DFT results

Within HSE06 hybrid DFT, Ruddlesden-Popper Sr2SnO4 (I4/mmm) is found to have a calculated direct gap E_g^dir of 4.98 eV. Experimentally, Sr2SnO4 (Cmce) has an optical gap of 4.6 eV (roughly, at an unstated temperature, by optical absorption).
Within HSE06 hybrid DFT, CsIn2AsS2 (P-4m2) is found to have a calculated direct gap E_g^dir of 1.64 eV.